Benchmark for breathing pyrochlore CuInCr4S8

Lattice constant a. Calculations give 9.962 Å with GGA-PBEsol, 10.1 Å with r²SCAN and 10.12 Å with GGA-PBE. Experiment gives 10.06 Å (A-site ordered cubic spinel, 300 K, synchrotron powder XRD).